Within MACE-MPA-0 (machine-learned potential), a (110)-oriented cubic AgSe surface (F-43m) (14.8 Å thick film) is found to have a γ_surf of 0.17 J m-2. Within PBEsol, orthorhombic Cd2MnS3 (Imm2) is found to have a direction-averaged hole mass mh (harmonic mean) of 0.217 mₑ, a G_VRH of 16.86 GPa, a Hill-averaged Young's modulus of 46.49 GPa and a largest local spin magnetic moment μ_spin of 4.110 Bohr magnetons. monoclinic TiSnSSe3 (Pm) was studied in rev-vdW-DF2, where its E_form equals -0.74 eV/atom. Within PBEsol, Co-site Ru (Ru(Co)) in CsCl-type cobalt monosilicide (Pm-3m) (substituted fraction x = 1/16) (remark: doubtful) is found to have a total spin moment ms of the cell of 8.088 Bohr magnetons. a (100)-oriented monoclinic TlBiSSe surface (C2/m) (22.6 Å thick film) was studied in SevenNet-l3i5 (machine-learned potential), where its γ_surf equals 0.12 J m-2. a (11-20)-oriented rhombohedral ordered Sn0.5Ge0.5Se0.5Te0.5 surface (R3m) (4.2 Å thick film) was studied in HSE06, where its computed Eg (direct) equals 1.657 eV. The (010) face of orthorhombic CsPbBr3 (cesium lead tribromide) (Pnma) (6.7 Å thick film) was studied in LDA, where its E_vac − E_VBM equals 5.96 eV. Measurements on CsPbBr3 (Pnma) find an ionisation energy of 5.8 eV (film). Within MACE-MPA-0 (machine-learned potential), Y2AlGaO6 (R3) is found to have an E_form of -3.11 eV/atom. Within r2SCAN, the (100) surface of TiVO4 (P-421m) (4.6 Å film) is found to have a density of states within about 0.2 eV of the Fermi energy of 0.249 states/eV per atom, a spin polarisation near the Fermi level of 100 % and a largest local spin magnetic moment μ_spin of 0.943 Bohr magnetons. hexagonal Cu6AlBi (P-6m2) was studied in SevenNet-l3i5 (machine-learned potential), where its mean atomic volume equals 14.5 Å³/atom. Within PBEsol, a (100)-oriented orthorhombic ordered Cs0.5Rb0.5O surface (Imm2) (6.3 Å thick film) is found to have a conduction band minimum below the vacuum level of 1.27 eV. Ni-site Au (Au(Ni)) in hexagonal PdNi (P-6m2) (substituted fraction x = 1/18) was studied in PBEsol (remark: doubtful), where its total spin moment ms of the cell equals 16.2 Bohr magnetons. Within PBE, tetragonal ordered Mg0.5Zn0.5O (P4/mmm) is found to have a computed Eg of 1.43 eV. Experiment gives Mg0.5Zn0.5O (alloy) a band gap of 4.5 eV (film, metastable solid solution). Within PBEsol, the neutral Te vacancy (V(Te)) (next to 2 Bi and 1 Sb) in a sheet of ordered BiSbSe0.5Te2.5 (20-atom simulation cell) (remark: doubtful) is found to have a conduction band minimum below the vacuum level of 4.42 eV. Within PBEsol, MgAl2S4 (Fd-3m) is found to have an E_form of -1.23 eV/atom. An isolated sheet of WSe2 (tungsten diselenide) was studied in PBE (remark: doubtful), where its WF equals 4.87 eV. Within PBE, a (100)-oriented tetragonal In3P2Sb surface (I-4m2) (8.6 Å thick film) is found to have a conduction band minimum below the vacuum level of 4.00 eV. Within rSCAN, a (110)-oriented B3 magnesium telluride surface (6.9 Å thick film) is found to have a conduction band minimum below the vacuum level of 3.33 eV. Within r²SCAN+rVV10, rhombohedral CoNiTi2O6 (R3) (remark: not the ground state) is found to have a largest local spin magnetic moment μ_spin of 2.486 Bohr magnetons. Within optB88-vdW, the (10-10) surface of Ta2NbC3 (P-3m1) (11.0 Å film) is found to have a WF of 4.08 eV. Within LDA, trigonal GaAl2As3 (P3m1) is found to have a computed Eg of 0.98 eV. Within PBE, ZrAs2 (Pnma) (remark: doubtful: it includes the strain energy of another functional's geometry) is found to have an E_form of -0.86 eV/atom. monoclinic ZrWS4 (Pc) was studied in GFN1-xTB (tight binding), where its density of states within about 0.4 eV of the Fermi energy equals 0.800 states/eV per atom. monoclinic ordered In0.2Ga0.8P (Cm) was studied in r2SCAN, where its separation of the closest pair of atoms equals 2.348 Å.